Cs₂ZrF₆ (cesium hexafluorozirconate) (P3̄m1, No. 164) | SevenNet-0+D3(BJ) (machine-learned potential) | formation energy: -3.4 eV/atom
PbMg₅Te₂Se₄ (Cm, No. 8) | DFT (r2SCAN) | formation energy: -1.1 eV/atom
ordered Mg₀.₂₅Zn₀.₅Cd₀.₂₅O (Pm, No. 6) | SevenNet-l3i5+D3(BJ) (machine-learned potential) | formation energy: -1.6 eV/atom
NbW₃S₄Te₄ (R3m, No. 160) | PBE+D3(BJ) | formation energy: -0.5 eV/atom
ordered GaAl₀.₅In₀.₅AsBi (Pm, No. 6) | PBE+D3 | formation energy: -0.1 eV/atom
LiGaO2 (I41/amd) | DFT (r2SCAN) (remark: doubtful: it includes the strain energy of another functional's geometry) | formation energy: -2.2 eV/atom
ordered LiTa₀.₅Nb₀.₅O₃ (R3, No. 146) | DFT (PBEsol) | formation energy: -2.8 eV/atom
GeSe₂ (germanium diselenide) (Ibam, No. 72) | PET-OMAD-S (machine-learned potential) (remark: doubtful: it includes the strain energy of another functional's geometry) | formation energy: -0.2 eV/atom; vs expt.: GeSe2 (P21/c): formation enthalpy = -102 kJ/mol, or -0.353 eV per atom (by combustion calorimetry in fluorine)